Relaxed structures from a DFT study of In on Pb's site in PbSe (Fm-3m)

They can include metastable forms and reference structures, such as a clean host or a free molecule. Learned potentials proposed many of the starting structures, and made any amorphous part.

A periodic cell (InPb26Se27, charge -1), relaxed in r2SCAN+rVV10:
54
Lattice="9.2109 0 -9.2109 0 9.2109 -9.2109 9.2109 9.2109 0" pbc="T T T"
Pb 15.377 15.371 -18.411
Pb 9.212 6.161 -15.361
Se 12.274 12.287 -15.367
Se 9.2 9.209 -15.288
Se 15.337 15.344 -15.346
Se 9.222 6.121 -12.298
Pb 6.167 6.155 -12.262
Se 6.144 9.21 -12.29
Pb 9.229 9.214 -12.281
Se 12.31 9.21 -12.315
Pb 6.16 12.271 -12.27
Se 9.224 12.296 -12.3
Pb 12.283 12.277 -12.286
Se 15.358 12.29 -12.283
Se 12.296 15.343 -12.304
Pb 9.229 15.369 -12.26
Pb 6.157 3.057 -9.212
Se 9.208 3.139 -9.22
Se 6.132 6.124 -9.208
Pb 9.219 6.147 -9.208
Se 12.29 6.121 -9.231
Pb 3.061 6.162 -9.216
Se 3.14 9.21 -9.232
Pb 6.145 9.213 -9.202
Se 9.208 9.207 -9.22
Pb 12.28 9.211 -9.223
Se 15.282 9.21 -9.207
Se 6.13 12.299 -9.207
Pb 9.21 12.275 -9.216
Se 12.289 12.296 -9.232
Se 9.212 15.281 -9.216
Pb 6.159 0.005 -6.153
Pb 9.204 3.057 -6.16
Se 3.064 6.13 -6.157
Pb 12.272 6.153 -6.154
Pb 3.05 9.215 -6.168
Pb 12.265 12.27 -6.162
Se 6.127 3.079 -6.135
Pb 6.149 6.149 -6.137
Se 9.2 6.121 -6.14
Se 6.115 9.211 -6.125
Pb 9.204 9.21 -6.147
Se 12.28 9.207 -6.148
Pb 6.138 12.278 -6.144
Se 9.2 12.295 -6.141
Pb 3.063 0.002 -3.061
Pb 0.011 3.055 -3.06
Se 3.089 3.077 -3.093
Pb 3.084 6.148 -3.067
Se 6.149 6.132 -3.071
Se 9.223 9.207 -3.148
Pb 6.172 9.215 -3.046
In 0.004 0.002 -0.001
Pb 3.052 3.056 -0.011

A periodic cell (InPb26Se27, charge +1), relaxed in r2SCAN+rVV10:
54
Lattice="9.2109 0 -9.2109 0 9.2109 -9.2109 9.2109 9.2109 0" pbc="T T T"
In 9.228 9.225 -18.403
Pb 12.292 12.312 -18.386
Se 9.232 9.216 -15.561
Se 15.373 15.361 -15.38
Pb 6.19 9.22 -15.335
Pb 12.346 9.226 -15.287
Pb 9.248 12.312 -15.341
Se 12.289 12.284 -15.342
Pb 12.319 15.352 -15.315
Pb 12.282 6.15 -12.258
Se 9.187 6.162 -12.269
Se 6.127 9.21 -12.294
Se 12.231 9.214 -12.252
Pb 15.334 9.219 -12.299
Se 9.189 12.256 -12.264
Pb 12.288 12.291 -12.251
Se 15.335 12.27 -12.298
Pb 9.208 15.347 -12.268
Pb 15.336 15.342 -12.294
Se 12.249 15.361 -12.259
Pb 9.215 3.098 -12.246
Pb 3.084 9.218 -12.231
Pb 9.199 9.22 -12.249
Se 9.208 2.812 -9.213
Pb 6.178 3.096 -9.208
Pb 3.081 6.147 -9.184
Se 6.156 6.162 -9.234
Pb 9.227 6.178 -9.196
Se 12.259 6.17 -9.194
Se 2.856 9.216 -9.189
Pb 6.168 9.22 -9.225
Se 9.217 9.225 -9.205
Se 15.537 9.207 -9.24
Se 6.16 12.252 -9.232
Se 12.256 12.26 -9.192
Pb 9.242 12.396 -9.181
Pb 6.154 15.346 -9.213
Se 9.203 15.596 -9.219
Pb 12.36 9.228 -9.141
Se 6.161 3.061 -6.168
Se 9.226 6.169 -6.16
Se 6.173 9.213 -6.187
Se 9.229 12.264 -6.163
Pb 3.115 3.102 -6.098
Pb 0.028 6.148 -6.132
Pb 6.164 6.149 -6.14
Se 3.076 6.152 -6.133
Pb 9.284 9.229 -6.072
Se 12.277 9.22 -6.143
Pb 6.172 12.291 -6.133
Pb 6.138 3.089 -3.072
Se 6.125 6.151 -3.085
Se 3.041 3.061 -3.05
Se 9.179 9.208 -2.885

A periodic cell (InPb26Se27, atomic moments summing to 0.6 μB), relaxed in r2SCAN+rVV10:
54
Lattice="9.2109 0 -9.2109 0 9.2109 -9.2109 9.2109 9.2109 0" pbc="T T T"
In 9.275 9.223 -18.359
Pb 12.337 12.304 -18.362
Pb 15.423 15.37 -18.367
Se 9.18 9.211 -15.467
Se 12.24 12.278 -15.388
Se 15.312 15.352 -15.397
Pb 9.275 6.162 -15.303
Pb 6.221 9.226 -15.3
Pb 12.354 9.221 -15.283
Pb 9.275 12.301 -15.296
Pb 12.346 15.366 -15.289
Se 9.164 6.145 -12.324
Se 6.091 9.215 -12.328
Se 12.218 9.21 -12.31
Se 9.166 12.279 -12.326
Se 15.304 12.283 -12.325
Se 12.233 15.354 -12.318
Pb 9.27 3.09 -12.205
Pb 6.199 6.159 -12.226
Pb 12.337 6.159 -12.219
Pb 3.125 9.227 -12.203
Pb 9.247 9.226 -12.241
Pb 15.401 9.229 -12.235
Pb 6.207 12.308 -12.222
Pb 12.334 12.296 -12.214
Pb 9.268 15.372 -12.21
Se 6.097 6.148 -9.256
Se 9.163 9.207 -9.254
Se 15.368 9.21 -9.261
Se 6.096 12.278 -9.255
Se 9.166 15.459 -9.252
Se 9.17 2.959 -9.248
Pb 6.22 3.093 -9.154
Pb 9.27 6.114 -9.153
Pb 3.123 6.161 -9.151
Se 12.228 6.151 -9.248
Se 2.95 9.212 -9.241
Pb 6.177 9.226 -9.176
Pb 9.272 12.343 -9.153
Se 12.228 12.278 -9.244
Pb 12.367 9.229 -9.132
Se 6.103 3.068 -6.187
Se 3.028 6.137 -6.179
Se 9.172 6.148 -6.19
Se 6.109 9.211 -6.2
Se 12.246 9.21 -6.172
Se 9.174 12.28 -6.19
Pb 3.137 3.091 -6.077
Pb 6.206 6.161 -6.087
Pb 9.292 9.23 -6.06
Pb 6.207 12.294 -6.087
Se 3.022 3.068 -3.108
Se 6.093 6.145 -3.116
Se 9.157 9.209 -3.057

A periodic cell (InPb26Se27, charge -1), relaxed in r2SCAN+rVV10:
54
Lattice="9.2109 0 -9.2109 0 9.2109 -9.2109 9.2109 9.2109 0" pbc="T T T"
Pb 12.333 12.283 -18.367
Pb 15.429 15.389 -18.353
In 9.29 9.23 -18.348
Se 12.231 12.278 -15.398
Se 15.293 15.341 -15.38
Pb 9.271 6.181 -15.304
Pb 6.228 9.227 -15.285
Se 9.147 9.207 -15.331
Pb 12.34 9.226 -15.296
Pb 9.267 12.282 -15.304
Pb 15.423 12.293 -15.288
Pb 12.337 15.372 -15.299
Se 9.178 6.123 -12.34
Se 6.1 9.214 -12.32
Pb 9.293 9.231 -12.254
Se 12.257 9.211 -12.344
Se 9.175 12.296 -12.344
Se 15.31 12.299 -12.319
Se 12.252 15.342 -12.336
Pb 9.283 3.076 -12.199
Pb 6.227 6.174 -12.201
Pb 12.346 6.165 -12.214
Pb 3.141 9.229 -12.195
Pb 15.437 9.234 -12.197
Pb 6.224 12.297 -12.2
Pb 12.346 12.294 -12.212
Pb 9.28 15.387 -12.206
Se 9.156 3.131 -9.264
Se 12.233 6.127 -9.261
Se 3.089 9.207 -9.273
Se 9.135 9.204 -9.281
Se 15.25 9.208 -9.256
Se 12.231 12.294 -9.26
Se 9.161 15.296 -9.26
Se 6.079 6.125 -9.243
Pb 3.121 6.182 -9.152
Pb 9.265 6.152 -9.159
Se 6.074 12.299 -9.245
Pb 9.267 12.296 -9.161
Pb 6.225 3.079 -9.141
Pb 6.168 9.234 -9.13
Pb 12.314 9.233 -9.143
Se 6.08 3.078 -6.172
Se 3.02 6.129 -6.186
Se 9.161 6.127 -6.185
Se 6.075 9.21 -6.161
Se 12.237 9.203 -6.181
Se 9.159 12.294 -6.189
Pb 3.124 3.079 -6.089
Pb 6.211 6.163 -6.075
Pb 9.282 9.236 -6.111
Se 9.164 9.206 -3.171
Se 3.037 3.078 -3.127
Se 6.099 6.131 -3.108

A periodic cell (InPb63Se64, atomic moments summing to 0.6 μB), relaxed in r2SCAN+rVV10:
128
Lattice="-12.2813 0 12.2813 0 12.2813 12.2813 -12.2813 12.2813 0" pbc="T T T"
Pb -3.041 3.061 0.02
Pb -6.119 6.144 0.024
Se -12.27 12.284 2.975
Pb -6.115 3.076 3.094
Se -3.051 3.074 3.087
Pb -9.186 6.144 3.095
Se -6.121 6.144 3.091
Pb -12.259 9.221 3.085
Se -9.194 9.215 3.087
Pb -15.317 12.285 3.075
Se -15.334 12.285 6.147
Pb -12.264 12.286 6.131
Se -9.198 12.285 6.148
Pb -9.188 3.076 6.166
Se -6.121 3.074 6.16
Pb -12.258 6.144 6.163
Se -9.19 6.144 6.161
Pb -6.117 6.146 6.165
Se -3.049 6.146 6.16
Pb -15.328 9.213 6.162
Se -12.262 9.217 6.151
Pb -9.187 9.214 6.166
Se -6.121 9.216 6.161
Pb -18.401 12.286 6.162
Pb -15.328 15.358 6.162
Se -12.261 15.353 6.152
Pb -12.262 3.061 9.241
Se -9.194 3.074 9.231
Pb -15.328 6.142 9.234
Se -12.263 6.139 9.23
Pb -9.19 6.145 9.235
Se -6.122 6.146 9.233
Pb -18.401 9.213 9.234
Se -15.337 9.213 9.226
Pb -12.26 9.213 9.228
Se -9.193 9.215 9.231
Pb -6.115 9.219 9.235
Se -3.055 9.213 9.226
Pb -21.487 12.285 9.245
Se -18.416 12.286 9.229
Pb -15.334 12.287 9.229
Se -12.269 12.285 9.198
Pb -9.188 12.286 9.234
Se -6.124 12.285 9.228
Pb -18.4 15.359 9.235
Se -15.336 15.359 9.227
Pb -12.26 15.36 9.229
Se -9.194 15.356 9.231
Pb -15.328 18.431 9.235
Se -12.263 18.431 9.23
Pb -9.19 18.427 9.235
Se -12.271 2.989 12.292
Se -15.333 6.139 12.3
Pb -12.262 6.113 12.301
Se -9.198 6.141 12.302
Pb -21.478 9.222 12.303
Se -18.412 9.217 12.301
Pb -15.335 9.213 12.302
Se -12.268 9.202 12.295
Pb -9.186 9.216 12.304
Se -6.124 9.219 12.3
In -24.532 12.288 12.312
Se -21.589 12.285 12.293
Pb -18.432 12.286 12.298
Se -15.366 12.285 12.294
Pb -12.262 12.286 12.3
Se -9.188 12.285 12.29
Pb -6.079 12.285 12.303
Se -2.971 12.285 12.288
Pb -21.476 15.35 12.304
Se -18.411 15.353 12.301
Pb -15.334 15.36 12.302
Se -12.267 15.367 12.296
Pb -9.186 15.355 12.305
Se -6.124 15.352 12.301
Pb -18.399 18.429 12.305
Se -15.333 18.431 12.3
Se -9.198 18.429 12.302
Pb -12.263 18.46 12.3
Pb -15.32 21.512 12.3
Se -12.271 21.58 12.292
Pb -15.328 6.145 15.373
Se -12.261 6.141 15.366
Pb -18.396 9.214 15.376
Se -15.332 9.214 15.37
Pb -12.258 9.216 15.376
Se -9.193 9.217 15.369
Pb -21.472 12.285 15.372
Se -18.415 12.285 15.365
Pb -15.328 12.286 15.374
Se -12.273 12.285 15.375
Pb -9.19 12.285 15.373
Se -6.127 12.285 15.361
Pb -24.54 15.35 15.368
Se -21.475 15.354 15.369
Pb -18.396 15.357 15.376
Se -15.331 15.356 15.369
Pb -12.258 15.355 15.376
Se -9.194 15.353 15.369
Pb -21.467 18.427 15.377
Se -18.401 18.426 15.372
Pb -15.327 18.427 15.373
Se -12.261 18.429 15.366
Pb -18.396 21.495 15.374
Se -15.333 21.495 15.368
Pb -15.328 9.218 18.447
Se -12.262 9.219 18.439
Pb -18.397 12.286 18.446
Se -15.334 12.285 18.439
Se -9.202 12.285 18.436
Pb -21.467 15.357 18.448
Se -18.401 15.355 18.442
Pb -15.327 15.354 18.447
Se -12.262 15.352 18.44
Pb -24.539 18.428 18.445
Se -21.472 18.426 18.443
Pb -18.398 18.426 18.446
Se -15.33 18.425 18.441
Pb -21.47 21.495 18.448
Se -18.403 21.497 18.441
Pb -12.26 12.285 18.483
Pb -15.318 12.286 21.526
Pb -18.397 15.354 21.516
Se -15.336 15.358 21.508
Se -18.403 18.425 21.514
Pb -24.544 21.512 21.523
Se -21.476 21.496 21.511
Se -12.276 12.285 21.591

A periodic cell (InPb63Se64, charge -1), relaxed in r2SCAN+rVV10:
128
Lattice="-12.2813 0 12.2813 0 12.2813 12.2813 -12.2813 12.2813 0" pbc="T T T"
Pb -3.056 3.059 0.004
Pb -6.138 6.143 0.002
In -12.279 12.284 0.003
Se -3.07 3.072 3.073
Pb -0.002 3.06 3.059
Se -6.14 6.144 3.075
Pb -12.28 9.229 3.064
Se -9.21 9.214 3.071
Pb -15.337 12.285 3.063
Se -12.282 12.285 3.122
Pb -6.138 0.002 6.143
Se -6.139 3.074 6.142
Pb -12.279 6.143 6.143
Se -9.206 6.143 6.141
Pb -6.138 6.144 6.143
Se -3.07 6.143 6.145
Pb -15.343 9.218 6.149
Se -12.277 9.208 6.145
Pb -9.21 9.218 6.143
Se -6.137 9.211 6.144
Se -15.353 12.284 6.15
Pb -12.276 12.284 6.114
Se -9.202 12.284 6.142
Pb -9.213 15.35 6.14
Pb -15.345 15.35 6.145
Se -12.279 15.358 6.143
Pb -12.279 18.424 6.144
Pb -12.276 3.059 9.226
Se -9.208 3.071 9.211
Pb -15.341 6.144 9.221
Se -12.276 6.145 9.209
Pb -9.21 6.144 9.216
Se -6.135 6.143 9.211
Pb -18.414 9.217 9.219
Se -15.347 9.211 9.215
Pb -12.274 9.222 9.225
Se -9.202 9.211 9.21
Pb -6.134 9.217 9.219
Se -3.063 9.214 9.218
Pb -21.499 12.283 9.225
Se -18.412 12.284 9.209
Pb -15.335 12.284 9.227
Se -12.277 12.283 9.223
Pb -9.214 12.283 9.22
Se -6.138 12.283 9.206
Pb -18.417 15.35 9.217
Pb -12.277 15.344 9.221
Pb -6.136 15.349 9.216
Se -15.35 15.356 9.211
Se -9.204 15.355 9.207
Pb -15.341 18.423 9.221
Se -12.276 18.42 9.209
Pb -9.21 18.423 9.216
Se -12.28 3.119 12.283
Pb -9.224 3.059 12.28
Se -15.354 6.146 12.286
Pb -12.28 6.112 12.284
Se -9.205 6.146 12.282
Pb -6.138 6.143 12.284
Pb -21.501 9.229 12.283
Se -18.417 9.208 12.285
Pb -15.339 9.223 12.289
Se -12.278 9.221 12.285
Pb -9.216 9.224 12.283
Se -6.138 9.209 12.284
Se -21.441 12.284 12.281
Pb -18.449 12.284 12.286
Se -15.34 12.283 12.284
Pb -12.28 12.283 12.283
Se -9.221 12.283 12.281
Pb -6.11 12.284 12.281
Se -3.118 12.284 12.287
Pb -15.342 15.344 12.285
Se -12.281 15.343 12.281
Pb -9.219 15.344 12.28
Se -18.42 15.359 12.283
Se -6.141 15.359 12.282
Se -15.354 18.421 12.286
Se -9.204 18.421 12.281
Pb -12.279 18.454 12.285
Se -12.277 21.448 12.286
Pb -15.333 21.51 12.29
Pb -9.215 6.144 15.348
Pb -12.28 9.224 15.348
Pb -21.505 12.285 15.34
Pb -15.342 12.284 15.348
Se -12.281 12.283 15.341
Pb -9.223 12.284 15.339
Pb -12.282 15.344 15.344
Pb -18.423 15.35 15.349
Pb -6.142 15.35 15.348
Pb -9.215 18.424 15.348
Pb -15.347 6.145 15.352
Se -12.281 6.146 15.358
Pb -18.42 9.218 15.352
Se -15.353 9.212 15.361
Se -9.207 9.211 15.355
Pb -6.14 9.218 15.351
Se -18.42 12.284 15.36
Se -6.146 12.284 15.357
Se -21.494 15.354 15.35
Se -15.355 15.356 15.358
Se -9.209 15.357 15.353
Se -18.422 18.424 15.356
Pb -15.347 18.424 15.352
Se -12.281 18.421 15.358
Se -15.35 21.496 15.358
Pb -15.344 9.218 18.428
Se -12.278 9.208 18.425
Pb -9.211 9.217 18.423
Pb -18.419 12.284 18.424
Se -15.356 12.283 18.424
Se -9.205 12.283 18.416
Pb -15.346 15.349 18.426
Pb -9.214 15.35 18.42
Se -18.42 15.356 18.423
Se -12.28 15.359 18.422
Se -21.488 18.424 18.422
Pb -18.419 18.424 18.424
Se -15.351 18.424 18.426
Se -18.419 21.492 18.425
Pb -12.28 12.283 18.453
Se -12.275 12.283 21.444
Pb -15.332 12.285 21.511
Se -15.347 15.353 21.497
Se -18.417 18.423 21.492
Pb -24.553 21.509 21.512
Se -21.486 21.496 21.494

A periodic cell (InPb63Se64, charge +1), relaxed in r2SCAN+rVV10:
128
Lattice="-12.2813 0 12.2813 0 12.2813 12.2813 -12.2813 12.2813 0" pbc="T T T"
Pb -6.136 6.142 0.005
Pb -9.216 9.219 0.01
In -12.275 12.283 0.007
Se -12.278 12.283 2.839
Pb -6.13 3.077 3.081
Se -3.062 3.07 3.072
Pb -9.199 6.145 3.084
Se -6.135 6.142 3.072
Pb -3.066 6.141 3.076
Pb -12.273 9.219 3.066
Se -9.206 9.214 3.076
Pb -6.134 9.21 3.08
Pb -15.335 12.283 3.065
Pb -9.207 12.283 3.075
Se -6.136 3.068 6.146
Pb -3.069 3.077 6.142
Pb -12.277 6.142 6.146
Se -9.211 6.142 6.148
Pb -6.136 6.144 6.147
Se -3.063 6.142 6.142
Se -12.278 9.222 6.137
Pb -9.203 9.21 6.149
Se -6.138 9.216 6.145
Pb -3.07 9.209 6.144
Pb -18.416 12.282 6.147
Se -15.337 12.282 6.138
Se -9.217 12.282 6.139
Pb -6.135 12.282 6.147
Se -12.277 15.343 6.138
Pb -12.277 18.424 6.146
Pb -9.201 3.077 6.152
Pb -12.277 12.283 6.183
Pb -12.279 3.066 9.225
Se -9.21 3.07 9.22
Pb -6.141 3.077 9.213
Se -12.28 6.136 9.226
Pb -9.206 6.141 9.217
Se -6.14 6.142 9.219
Pb -3.074 6.144 9.209
Se -15.349 9.213 9.215
Pb -12.281 9.193 9.197
Se -9.212 9.214 9.219
Pb -6.139 9.209 9.212
Se -3.068 9.213 9.214
Pb -21.499 12.282 9.229
Se -18.426 12.282 9.226
Pb -15.37 12.282 9.194
Se -12.28 12.282 9.192
Pb -9.19 12.283 9.201
Se -6.133 12.282 9.226
Pb -3.063 12.282 9.22
Se -15.348 15.35 9.215
Pb -12.28 15.372 9.199
Se -9.211 15.351 9.22
Se -12.28 18.428 9.226
Pb -9.205 18.424 9.217
Pb -12.28 21.499 9.226
Se -12.278 2.842 12.286
Pb -15.338 3.066 12.284
Se -15.338 6.136 12.283
Se -9.219 6.135 12.289
Pb -12.278 6.176 12.286
Se -18.426 9.222 12.286
Pb -15.366 9.193 12.282
Se -12.279 9.188 12.284
Pb -9.19 9.192 12.29
Se -6.132 9.222 12.286
Se -21.725 12.282 12.286
Pb -18.38 12.283 12.287
Se -15.372 12.282 12.284
Pb -12.276 12.283 12.287
Se -9.186 12.282 12.288
Pb -6.171 12.283 12.29
Se -2.833 12.282 12.286
Pb -21.497 15.347 12.292
Se -18.425 15.342 12.287
Se -6.131 15.343 12.287
Pb -15.365 15.372 12.283
Se -12.278 15.375 12.285
Pb -9.189 15.373 12.292
Pb -18.418 18.424 12.287
Se -15.337 18.428 12.283
Pb -12.277 18.39 12.286
Se -9.218 18.43 12.289
Pb -15.338 21.5 12.283
Se -12.278 21.722 12.285
Se -12.275 6.135 15.345
Se -18.425 12.282 15.347
Se -6.13 12.282 15.347
Pb -24.553 15.347 15.348
Se -12.274 18.43 15.345
Se -15.345 9.213 15.351
Pb -12.273 9.192 15.373
Se -9.208 9.213 15.356
Pb -15.362 12.283 15.373
Se -12.276 12.282 15.377
Pb -9.182 12.283 15.381
Se -21.487 15.351 15.358
Pb -18.414 15.355 15.362
Se -15.343 15.351 15.352
Pb -12.272 15.373 15.375
Se -9.206 15.352 15.357
Pb -21.479 18.422 15.365
Se -18.415 18.422 15.353
Pb -15.346 18.425 15.358
Pb -18.412 21.489 15.363
Se -15.345 21.494 15.352
Se -12.278 9.222 18.432
Se -15.338 12.282 18.431
Pb -12.274 12.283 18.392
Se -9.217 12.282 18.433
Se -18.417 15.349 18.427
Se -12.276 15.342 18.433
Pb -21.482 15.355 18.431
Pb -15.349 15.356 18.426
Se -21.491 18.422 18.429
Pb -18.416 18.422 18.429
Se -15.344 18.422 18.424
Pb -21.482 21.488 18.433
Se -18.418 21.496 18.427
Pb -15.351 21.488 18.422
Pb -18.419 15.356 21.495
Se -15.349 15.35 21.496
Se -18.42 18.422 21.501
Pb -15.354 18.421 21.49
Se -21.492 21.494 21.5
Pb -18.422 21.487 21.493
Se -12.277 12.282 21.731

A periodic cell (InPb26Se27, charge +1), relaxed in HSE06:
54
Lattice="9.2109 0 -9.2109 0 9.2109 -9.2109 9.2109 9.2109 0" pbc="T T T"
In 9.233 9.23 -18.401
Pb 12.293 12.302 -18.387
Se 9.226 9.214 -15.597
Se 15.367 15.36 -15.376
Pb 6.19 9.223 -15.341
Pb 12.339 9.226 -15.294
Pb 9.247 12.302 -15.341
Se 12.287 12.283 -15.345
Pb 12.315 15.354 -15.318
Pb 12.286 6.149 -12.259
Se 9.19 6.156 -12.268
Se 6.122 9.21 -12.296
Pb 9.2 9.224 -12.26
Se 12.238 9.21 -12.257
Se 9.188 12.263 -12.27
Pb 12.289 12.289 -12.251
Se 15.332 12.274 -12.298
Pb 15.348 15.346 -12.286
Pb 9.21 15.357 -12.263
Se 12.258 15.361 -12.264
Pb 9.221 3.086 -12.243
Pb 3.078 9.224 -12.234
Se 9.205 2.782 -9.216
Pb 6.181 3.087 -9.201
Pb 3.081 6.154 -9.183
Se 6.153 6.157 -9.231
Pb 9.227 6.179 -9.195
Se 12.258 6.166 -9.199
Se 2.823 9.212 -9.197
Pb 6.158 9.224 -9.221
Se 9.213 9.215 -9.208
Se 15.576 9.207 -9.241
Se 6.152 12.259 -9.233
Se 12.259 12.268 -9.198
Pb 9.243 12.377 -9.179
Pb 6.161 15.354 -9.211
Se 9.202 15.629 -9.218
Pb 12.365 9.234 -9.14
Se 6.159 3.066 -6.166
Se 9.222 6.164 -6.163
Se 6.163 9.21 -6.181
Se 9.222 12.273 -6.161
Pb 3.114 3.098 -6.098
Pb 0.029 6.156 -6.13
Se 3.077 6.154 -6.133
Pb 6.165 6.151 -6.135
Pb 9.282 9.233 -6.065
Se 12.282 9.216 -6.142
Pb 6.173 12.288 -6.132
Se 3.045 3.066 -3.05
Pb 6.144 3.088 -3.067
Se 6.12 6.146 -3.088
Pb 6.135 9.216 -3.081
Se 9.178 9.207 -2.848

A periodic cell (InPb26Se27, charge -1), relaxed in HSE06:
54
Lattice="9.2109 0 -9.2109 0 9.2109 -9.2109 9.2109 9.2109 0" pbc="T T T"
Pb 15.377 15.371 -18.411
Pb 9.212 6.161 -15.361
Se 12.274 12.287 -15.367
Se 9.2 9.209 -15.288
Se 15.337 15.344 -15.346
Se 9.222 6.121 -12.298
Pb 6.167 6.155 -12.262
Se 6.144 9.21 -12.29
Pb 9.229 9.214 -12.281
Se 12.31 9.21 -12.315
Pb 6.16 12.271 -12.27
Se 9.224 12.296 -12.3
Pb 12.283 12.277 -12.286
Se 15.358 12.29 -12.283
Se 12.296 15.343 -12.304
Pb 9.229 15.369 -12.26
Pb 6.157 3.057 -9.212
Se 9.208 3.139 -9.22
Se 6.132 6.124 -9.208
Pb 9.219 6.147 -9.208
Se 12.29 6.121 -9.231
Pb 3.061 6.162 -9.216
Se 3.14 9.21 -9.232
Pb 6.145 9.213 -9.202
Se 9.208 9.207 -9.22
Pb 12.28 9.211 -9.223
Se 15.282 9.21 -9.207
Se 6.13 12.299 -9.207
Pb 9.21 12.275 -9.216
Se 12.289 12.296 -9.232
Se 9.212 15.281 -9.216
Pb 6.159 0.005 -6.153
Pb 9.204 3.057 -6.16
Se 3.064 6.13 -6.157
Pb 12.272 6.153 -6.154
Pb 3.05 9.215 -6.168
Pb 12.265 12.27 -6.162
Se 6.127 3.079 -6.135
Pb 6.149 6.149 -6.137
Se 9.2 6.121 -6.14
Se 6.115 9.211 -6.125
Pb 9.204 9.21 -6.147
Se 12.28 9.207 -6.148
Pb 6.138 12.278 -6.144
Se 9.2 12.295 -6.141
Pb 3.063 0.002 -3.061
Pb 0.011 3.055 -3.06
Se 3.089 3.077 -3.093
Pb 3.084 6.148 -3.067
Se 6.149 6.132 -3.071
Se 9.223 9.207 -3.148
Pb 6.172 9.215 -3.046
In 0.004 0.002 -0.001
Pb 3.052 3.056 -0.011

A periodic cell (InPb26Se27, charge +1), relaxed in DD-RSH-CAM:
54
Lattice="9.2109 0 -9.2109 0 9.2109 -9.2109 9.2109 9.2109 0" pbc="T T T"
In 9.232 9.23 -18.402
Pb 12.292 12.304 -18.387
Se 9.229 9.215 -15.585
Se 15.367 15.361 -15.376
Pb 6.19 9.223 -15.342
Pb 12.341 9.225 -15.293
Pb 9.247 12.304 -15.342
Se 12.288 12.283 -15.344
Pb 12.315 15.354 -15.318
Pb 12.285 6.149 -12.259
Se 9.19 6.158 -12.268
Se 6.123 9.211 -12.295
Pb 9.199 9.223 -12.265
Se 12.235 9.211 -12.254
Se 9.189 12.261 -12.269
Pb 12.288 12.289 -12.25
Se 15.332 12.273 -12.298
Pb 15.347 15.346 -12.286
Pb 9.209 15.355 -12.263
Se 12.257 15.362 -12.263
Pb 9.22 3.088 -12.244
Pb 3.077 9.224 -12.234
Se 9.207 2.794 -9.214
Pb 6.181 3.089 -9.202
Pb 3.08 6.153 -9.183
Se 6.153 6.16 -9.231
Pb 9.227 6.171 -9.195
Se 12.259 6.168 -9.199
Se 2.835 9.213 -9.194
Pb 6.153 9.223 -9.221
Se 9.214 9.217 -9.207
Se 15.566 9.207 -9.242
Se 6.153 12.257 -9.233
Se 12.259 12.266 -9.197
Pb 9.242 12.381 -9.18
Pb 6.161 15.352 -9.212
Se 9.202 15.621 -9.218
Pb 12.366 9.233 -9.142
Se 6.16 3.065 -6.166
Se 9.222 6.167 -6.163
Se 6.166 9.211 -6.183
Se 9.223 12.271 -6.161
Pb 3.114 3.098 -6.098
Pb 0.029 6.154 -6.131
Se 3.078 6.154 -6.132
Pb 6.166 6.151 -6.136
Pb 9.28 9.233 -6.063
Se 12.282 9.216 -6.142
Pb 6.174 12.289 -6.133
Pb 6.144 3.088 -3.067
Se 6.119 6.147 -3.088
Pb 6.132 9.216 -3.083
Se 3.044 3.066 -3.049
Se 9.178 9.208 -2.859

A periodic cell (InPb26Se27, net moment 1 μB), relaxed in DD-RSH-CAM:
54
Lattice="9.2109 0 -9.2109 0 9.2109 -9.2109 9.2109 9.2109 0" pbc="T T T"
In 9.277 9.227 -18.353
Pb 12.334 12.304 -18.356
Pb 15.42 15.376 -18.366
Se 9.182 9.212 -15.475
Se 12.244 12.281 -15.39
Se 15.312 15.352 -15.398
Pb 9.274 6.157 -15.301
Pb 6.217 9.229 -15.308
Pb 12.353 9.232 -15.278
Pb 9.279 12.303 -15.303
Pb 15.42 12.295 -15.294
Pb 12.345 15.364 -15.288
Se 9.164 6.142 -12.323
Se 6.092 9.211 -12.328
Se 12.224 9.211 -12.313
Se 9.165 12.277 -12.319
Se 15.306 12.281 -12.326
Se 12.232 15.351 -12.316
Pb 9.267 3.083 -12.214
Pb 6.197 6.153 -12.229
Pb 12.336 6.164 -12.217
Pb 3.117 9.229 -12.209
Pb 9.253 9.222 -12.231
Pb 15.404 9.232 -12.229
Pb 6.196 12.304 -12.227
Pb 12.342 12.293 -12.218
Pb 9.268 15.378 -12.217
Se 9.166 2.955 -9.258
Se 6.094 6.144 -9.255
Se 9.166 9.21 -9.255
Se 15.374 9.211 -9.258
Se 6.097 12.278 -9.255
Se 9.166 15.462 -9.255
Pb 6.214 3.083 -9.157
Pb 9.268 6.134 -9.154
Se 12.231 6.148 -9.246
Pb 3.122 6.157 -9.151
Se 2.94 9.213 -9.236
Pb 6.191 9.226 -9.172
Se 12.231 12.278 -9.247
Pb 12.362 9.231 -9.141
Pb 9.275 12.328 -9.143
Se 6.104 3.07 -6.187
Se 3.032 6.142 -6.179
Se 9.173 6.147 -6.188
Se 6.106 9.21 -6.193
Se 12.245 9.207 -6.177
Se 9.172 12.277 -6.186
Pb 3.135 3.087 -6.076
Pb 6.21 6.162 -6.087
Pb 9.286 9.231 -6.066
Se 3.019 3.071 -3.101
Se 6.095 6.146 -3.114
Se 9.16 9.212 -3.047
